Experiment gives the (001) surface of Cu (Fm-3m) a work function of 4.6 eV (single crystal, (001) face). face-centered cubic Cu (001) (thickness t = 10.9 Å) was studied in rVV10, where its work function equals 4.82 eV. Within DFT-LDA, a neutral Al antisite on the Co site (Al$_{\mathrm{Co}}$) in Co-Al compound CoAl (R$\bar{3}$m, rhombohedral) (32-site supercell) is found to have a density of states within about 0.4 eV of the Fermi level of 0.910 states/eV per atom, a spin polarisation near the Fermi level of -17.68 %, a net spin moment of the cell of 5.894 μB and a largest spin moment on one atom of 0.512 μB. When BN (P-6m2) is measured, the optical gap is 6.04 eV (deep-UV cryogenic micro-photoluminescence of the exciton). BN (P-6m2) was studied in HSE06@PBE, where its calculated band gap equals 5.68 eV. Within r²SCAN, S replacing I (S$_{\mathrm{I}}$) in Cs$_2$FI (P4/mbm, tetragonal) (1 out of 8) is found to have a substitution energy of 2.46 eV. Within MACE-MPA-0 (machine-learned potential), BaSrTiHfO6 (I-4) is found to have an elastic Debye temperature of 519.9 K. Within SevenNet-l3i5 (machine-learned potential), O substituting for N (next to 1 Ge and 3 Si) in GeSi2N4 (Imma) (1 in 16) is found to have a substitution energy of -1.29 eV. Experiment gives the (10-10) surface of OZn (P63mc) an ionisation energy of 7.82 eV ((10-10) face). Within GGA-PBEsol, B4 OZn (10$\bar{1}$0) (thickness t = 5.6 Å) is found to have an ionization energy of 5.88 eV. Within PBE+D3(BJ), monoclinic MoTe$_2$ is found to have a density of states within about 0.4 eV of the Fermi level of 0.370 states/eV per atom. Within GGA-PBE, a 2D sheet of TaWS$_4$ (tantalum tungsten sulfide) (C2/m, monoclinic) (1L) is found to have a density of states within about 0.2 eV of the Fermi level of 0.419 states/eV per atom. A (11$\bar{2}$0)-oriented surface of ScTlSe$_2$ (scandium thallium selenide) (R$\bar{3}$m, rhombohedral) (thickness t = 3.9 Å) was studied in GGA-PBEsol, where its ionization energy equals 5.58 eV. The (11-20) surface of Sn2GeSeTe2 (P3m1) (4.3 Å film) was studied in HSEsol, where its calculated band gap equals 1.37 eV. A neutral Lu antisite on the Ta site (Lu$_{\mathrm{Ta}}$) (site 1 of 2) in LuScTa$_2$O$_8$ (lutetium scandium tantalum oxide) (P2, monoclinic) (24-atom supercell, referenced to the pure elements) was studied in MACE-MPA-0 (machine-learned potential), where its formation energy equals 3.17 eV. Within optB88-vdW, Si2Ge3C3 (R3m) is found to have a volume of 14.4 Å³/atom. Within GGA-PBEsol, the neutral O vacancy (V$_{\mathrm{O}}$) (next to 4 Mg and 2 Mn) in LiMg$_6$MnO$_8$ (lithium magnesium manganese oxide) (P4/mmm, tetragonal) (32-atom supercell, referenced to the pure elements) is found to have a formation energy of 4.99 eV. Within PW91, Na3LiH4 (Pm-3m) is found to have a hole mass (harmonic mean over directions) of 1.041 m_e, a shear modulus (Hill average) of 21.93 GPa, a Young's modulus (Hill average) of 51.15 GPa, a highest zone-centre vibration of the computed cell of 905.6 cm⁻¹, a Poisson's ratio (Hill average) of 0.166 and a longitudinal speed of sound in a polycrystal of 6.539 km/s. Al$_4$As$_3$P (Cm, monoclinic) was studied in PET-MAD-S 1.6 (machine-learned potential), where its formation energy equals -0.64 eV/atom. L12 Fe3Ni (Pm-3m) was studied in r²SCAN, where its net magnetic moment equals 2.18 μB/atom. defect chalcopyrite CdIn$_2$Se$_4$ was studied in GGA-PBE, where its elastic constant C44 equals 19.62 GPa. Within HSE06@PBE, a 2D sheet of Bi$_2$S$_3$Sb$_2$Te$_3$ (Cm, monoclinic) (1L) is found to have an ionization energy of 5.43 eV. Within revPBE, Zn replacing Li (Zn$_{\mathrm{Li}}$) in LiSrTiH$_6$ (lithium strontium titanium hydride) (F$\bar{4}$3m, cubic) (1 out of 4) (remark: doubtful) is found to have a calculated widest gap near the Fermi level of 1.461 eV. Within GGA-PBEsol, TiSi2O6 (C2) is found to have a formation energy of -2.93 eV/atom. Within GGA-PBE, Al$_3$As$_2$P (11$\bar{2}$0) (P3m1, trigonal) (thickness t = 4.0 Å) is found to have an electron affinity of 3.71 eV. Within r²SCAN, a 2D sheet of V$_2$MoO$_8$ (vanadium molybdenum oxide) is found to have a formation energy of -2.25 eV/atom. ZrTi$_2$N$_3$ (zirconium titanium nitride) (P$\bar{3}$m1, trigonal) was studied in GGA-PBEsol, where its density of states within about 0.4 eV of the Fermi level equals 0.382 states/eV per atom.